Calculated properties

Formula; Symmetry; Case; Method; Result; expt.
GaN: the GaN(10−10) surface with 2 O and 1 H added, and 1 N removed, structure dad515; -; -; PBEsol; energy difference ΔE with respect to the starting configuration 0.10 eV; -
IrOs2Re2; Cmcm, orthorhombic; -; r²SCAN; formation energy per atom -0.19 eV/atom; -
NiTi5Sb2; I4/mcm, tetragonal; -; r²SCAN; average volume per atom 17.3 A^3/atom; -
Au5Ba4K(010); Cmcm, orthorhombic; -; GGA-PBE; surface energy γ 0.28 J m-2; -
cation-initiated GaInPAs on germanium strained by +1% (with gallium–tin pairs); -; -; GGA-PBEsol; strain magnitude in the barrier 0.590 %; -
Ir2CsP2; I4/mmm, tetragonal; -; GGA-PBE; average volume per atom 22.9 A^3/atom; -
Pb2Pd2Ge(100); Pnnm, orthorhombic; -; r2SCAN+rVV10; surface energy γ 0.41 J m-2; -
VBeRbO4; F-43m, cubic; -; r²SCAN; computed band gap Eg 3.74 eV; -
Ac2C2Te; C2/m; (111) surface; r2SCAN+rVV10; electron work function 2.29 eV; -
TlPaO3; Pm-3m; -; r²SCAN; average volume per atom 16.8 A^3/atom; -
F–Si(O)–NH–Si–H dimers at +1% strain; -; -; GGA-PBE; "strain and steric energy penalty 0.50 eV per dimer; E_ion 4.85 eV"; -
Ca5Y2Se8; Immm; -; r²SCAN; magnetic moment per atom 0.00 μ_B/atom; -
Nb8P8HS8; Cmmm; no spin; r²SCAN; average volume per atom 15.9 A^3/atom; -
C15 Co2Zr; Fd-3m, cubic; -; r²SCAN; magnetic moment per atom 0.68 μ_B/atom; -
Be2ZnO3; Cmc2_1, orthorhombic; -; HSE; computed band gap Eg 5.13 eV; -
GaSbO4; P2/c; -; r²SCAN; formation energy per atom -1.78 eV/atom; -
Al2SrSe4; Cccm, orthorhombic; -; DD-RSH-CAM with spin-orbit coupling; computed Eg^dir − Eg (DD-RSH-CAM) 0.00 eV; -
Au deposited on Pd(100) at 273 K and 0.001 ML/s; -; -; PBE barriers and bonds in kinetic Monte Carlo; "log10(island count per cm2) 12.64; exposed seed area fraction after 1 ML of deposition 2.73 %"; -
hexagonal La2O2S; -; -; r²SCAN; computed band gap Eg 3.38 eV; -
PdCd; P4/mmm; -; r²SCAN; average volume per atom 16.9 A^3/atom; volume 16.64 Å³/atom (diffraction)
SnF4; Fdd2; -; r2SCAN+rVV10; "mass per unit volume 5.06 g/cm3; cohesive energy (E_coh) 4.03 eV/atom"; "SnF4 (I4/mmm): cohesive energy 3.69 eV per atom (heats of formation); SnF4 (tetragonal, I4/mmm): density 4.78 g/cm³ (298 K)"
PbCl2-type ThO2(001); -; -; r²SCAN; "electron affinity calculated with the slab's functional 1.02 eV; ionization potential (same functional as the slab calculation) 5.10 eV"; -
RhLaP(112); I4_1md, tetragonal; -; r2SCAN+rVV10; surface energy γ 1.32 J m-2; -
Ga9ZnLiTeO18; P3, trigonal; -; r²SCAN; average volume per atom 9.8 A^3/atom; -
Mo3S6I2; P-62m, hexagonal; -; r2SCAN+D4; magnetic moment per atom 0.00 μ_B/atom; -
Si: silicon with 3 N added, in charge state +1, structure 193ea8; -; -; PBEsol; energy difference ΔE with respect to the starting configuration -0.54 eV; -
ThHgSn4; P4/mmm; -; r2SCAN+rVV10; "mass per unit volume 9.50 g/cm3; E_compound − E_competing phases 72 meV atom⁻¹; cohesive energy (E_coh) 3.74 eV/atom; DOS at EF 0.44 per eV per atom"; -
InSe, doped with 10^17.5 cm⁻³ Cd, grown at 600 °C with anion share 0.6; -; -; HSE06 defect and phase energies in mass action; chemical potential excess over saturation 0.0632 eV; -
GeS2; P4_2/nmc, tetragonal; -; r2SCAN+rVV10; "mass per unit volume 3.42 g/cm3; E_compound − E_competing phases 26 meV atom⁻¹; cohesive energy (E_coh) 3.78 eV/atom"; "GeS2 (orthorhombic, Fdd2): density 2.94 g/cm³ (single crystal); GeS2 (phase not stated): cohesive energy 3.63 eV per atom (heats of formation)"
LiOH; P4/nmm, tetragonal; -; r²SCAN; computed smallest direct band-gap energy Eg,dir 4.84 eV; -
Ir3LaB2; C2/m, monoclinic; -; r²SCAN; magnetic moment per atom 0.00 μ_B/atom; -
Ba2SrTeO6; C2/m; -; r2SCAN, of the electrons alone; "refractive index n 1.906; optical anisotropy Δn 0.015"; -